Computed values

## SrNbOsGa (F-43m)
CAM-B3LYP results
computed band gap: 3.3 eV

## BiNbO4 (Pbcn)
DFT (PBEsol) results
computed band gap: 2.5 eV
observed: BiNbO4 (Pnna): band gap 3.08 eV (powder, diffuse reflectance)

## V7Re (I4/mmm)
r2SCAN meta-GGA results
computed band gap: 0.0 eV

## Cd2SnO4 (Imma), on the lattice of Mg2SnO4
BLYP results
computed band gap: 1.0 eV

## Lu2PdAg (P4/mmm), [110] axis strained uniaxially by +1%
DFT-LDA results
computed band gap: 0.0 eV

## BiSbTe5 (Cm), -3% uniaxial strain along [010], other dimensions held
DD-r2SCANH results
computed band gap: 0.6 eV

## KLa2NbO6 (C2/m), -2% biaxial strain in the (001) plane
HSEsol results
computed band gap: 5.2 eV

## W2N (Pnnm)
HISS+SOC results
computed band gap: 0.0 eV

## PtPdAgSb (F-43m)
vdW-DF3-opt2 results
computed band gap: 0.0 eV

## rock salt TaC (Fm-3m), -0.5% (110) biaxial strain
DFT (PBEsol) results
computed band gap: 0.0 eV

## MgCdZn2O4 (Pmm2)
r2SCAN meta-GGA results
computed band gap: 1.2 eV

## Ba2SrZnS4 (Cmmm)
RS-DDH results
computed band gap: 2.5 eV

## CdY2Ag (P4/mmm), +2.4% equibiaxial strain in (001), other strain components zero
r2SCAN meta-GGA results
computed band gap: 0.0 eV

## NiSnO3 (R-3), [11-20] axis strained uniaxially by -2.25%
B3LYP results
computed band gap: 3.4 eV

## SnZr3STe7 (P3m1), -3.6% biaxial strain in the (0001) plane, other dimensions held
HSE06 hybrid DFT results
computed band gap: 0.0 eV

## Li2InAsS4 (I-42m)
DFT-LDA results
computed band gap: 0.4 eV

## Ba2SrNBi (P4/mmm)
DFT (PBEsol) results
computed band gap: 0.0 eV

## TiIrRhPb (I-4m2)
r2SCAN+SOC results
computed band gap: 0.0 eV

## Ag2SiTeO6 (R3)
r2SCAN meta-GGA results
computed band gap: 1.2 eV

## Fr2MgTe2 (Ibam)
r2SCAN meta-GGA results
computed band gap: 2.4 eV

## RaAu2F6 (Immm)
DFT (PBEsol) results
computed band gap: 0.0 eV

## RuSeF (P3m1), at the lattice parameters of RuSF
HSE06 hybrid DFT results
computed band gap: 1.3 eV

## anti-CdI2-type Ti2O
HISS results
computed band gap: 0.0 eV

## ordered Si0.4375Ge0.5625 (P3m1), [0001] axis strained uniaxially by +2.4%
GW (G0W0 from r2SCAN) results
computed band gap: 0.6 eV